Computed values

- spinel cobalt rhodite, (001) plane strained biaxially by +1%: DFT (PBEsol) maximum spin magnetic moment on a single atom 2.296 Bohr magnetons, E_strain 1.618 meV atom⁻¹, average in-plane normal stress (+ tensile, − compressive) 2.648 GPa [lab value: CoRh2O4 (Fd-3m): ordered moment = 3.11 μB (for Co, at 4 K, by neutron diffraction, on a powder)]
- Hf₂TiVO₈ in Cm, uniaxial strain ε = -2.25% along [001]: mBJ maximum spin magnetic moment on a single atom 0.922 Bohr magnetons
- pyrophanite (TiMnO₃) in R-3: HSE06 hybrid DFT (remark: not the ground state) maximum spin magnetic moment on a single atom 4.533 Bohr magnetons [lab value: ordered moment = 4.6 μB (for Mn, neutron diffraction)]
- Co₃O₄ (cobalt(II,III) oxide) in Fd-3m: optB88-vdW maximum spin magnetic moment on a single atom 2.241 Bohr magnetons [lab value: ordered moment = 3.25 μB (for Co, 4.2 K, Co2+ site)]
- Cs₄MgNi₃F₁₂ in R-3m: r2SCAN meta-GGA maximum spin magnetic moment on a single atom 1.760 Bohr magnetons
- V₅Fe₄Zn₃O₁₆ in P-4m2: PBE+U maximum spin magnetic moment on a single atom 4.200 Bohr magnetons
- KMnB3O6 in P-1: PBE+U maximum spin magnetic moment on a single atom 4.610 Bohr magnetons
- FeNiP in Pm, +2% biaxial strain in the (010) plane, other dimensions held: DFT (PBEsol) maximum spin magnetic moment on a single atom 2.196 Bohr magnetons
- VMoSe₃S in P3m1, 3 GPa: HSE06 hybrid DFT maximum spin magnetic moment on a single atom 1.090 Bohr magnetons
- V3O2F4 in Pmn21, on the lattice of Mn3O2F4: DFT (PBE) maximum spin magnetic moment on a single atom 2.227 Bohr magnetons
- Co₂NiCu₂ in P3m1, uniaxial strain ε = +1.5% along [0001]: DFT (PBEsol) maximum spin magnetic moment on a single atom 1.628 Bohr magnetons, uniaxial normal stress (compression negative) 4.461 GPa
- CaMnSnO₄ in Imma, uniaxial strain ε = +2% along [100]: DFT (PBE) maximum spin magnetic moment on a single atom 4.434 Bohr magnetons, E_strain 2.155 meV atom⁻¹, uniaxial normal stress (compression negative) 2.497 GPa
- Fe₃InO₆ in R3: r²SCAN+rVV10 maximum spin magnetic moment on a single atom 4.052 Bohr magnetons
- LiCoF₄ in P2₁/c, ferromagnetic: PBE+U maximum spin magnetic moment on a single atom 3.208 Bohr magnetons [lab value: LiCoF4 (P21/c): ordered moment = 3.62 μB (for Co, 2 K, neutron powder diffraction)]
- rock salt nickel oxide, (001) plane strained biaxially by +1.5%: HSE06 hybrid DFT (remark: not the ground state) maximum spin magnetic moment on a single atom 1.738 Bohr magnetons [lab value: unstrained NiO (rock salt, Fm-3m): ordered moment = 2 μB (for Ni)]
- Pb₂CoTeO₆ in P2₁/c: PBE+U maximum spin magnetic moment on a single atom 2.720 Bohr magnetons [lab value: ordered moment = 2.43 μB (monoclinic ordered double perovskite, for Co, 5 K, neutron powder diffraction)]
- VSnS₄ in P-3m1: PBE+rVV10L maximum spin magnetic moment on a single atom 1.112 Bohr magnetons
- VOBr (vanadium(III) oxybromide), isolated sheet: HSE06 hybrid DFT maximum spin magnetic moment on a single atom 1.517 Bohr magnetons
- Na4BaGdSi8 in Ima2: PBE+U maximum spin magnetic moment on a single atom 7.040 Bohr magnetons
- PbFeBO₄ in Pnma: PBE+U maximum spin magnetic moment on a single atom 4.310 Bohr magnetons
- Y3NiAlS7 in P63, spins alternating (0001) planes: DFT-LDA maximum spin magnetic moment on a single atom 1.014 Bohr magnetons
- LiBa₃VO₆ in R-3c: r2SCAN meta-GGA maximum spin magnetic moment on a single atom 0.000 Bohr magnetons
- LaCeAl₂Sn₂ in P-6m2: r2SCAN meta-GGA maximum spin magnetic moment on a single atom 0.992 Bohr magnetons
- LaNi₄Al₈ in I4/mmm: DFT (PBE) maximum spin magnetic moment on a single atom 0.000 Bohr magnetons
- FeGa2Te4 in P-42m, +2% biaxial strain in the (001) plane: SCAN maximum spin magnetic moment on a single atom 3.291 Bohr magnetons
- SrV₂B₂O₇ in R32: PBE+U maximum spin magnetic moment on a single atom 1.870 Bohr magnetons
- Li₄MnO₄ in Cmcm: PBE+U maximum spin magnetic moment on a single atom 2.980 Bohr magnetons
- K₂LiMnF₆ in I4/mmm: r2SCAN meta-GGA maximum spin magnetic moment on a single atom 3.720 Bohr magnetons
- MnP-type iron arsenide, (001) plane strained biaxially by -3%: DFT (PBEsol) maximum spin magnetic moment on a single atom 0.772 Bohr magnetons, average in-plane normal stress (+ tensile, − compressive) -10.32 GPa [lab value: unstrained FeAs (MnP type, Pnma): ordered moment = 0.5 μB (for Fe, double-helical magnetic order)]
- KCdMn₂F₇ in Imma: r2SCAN meta-GGA maximum spin magnetic moment on a single atom 4.610 Bohr magnetons
- CsBe₃MnF₉ in P-6c2: PBE+U maximum spin magnetic moment on a single atom 4.690 Bohr magnetons
- Cs₂MoNaF₆ in Fm-3m, (111) plane strained biaxially by +1.2%: optB86b-vdW maximum spin magnetic moment on a single atom 2.598 Bohr magnetons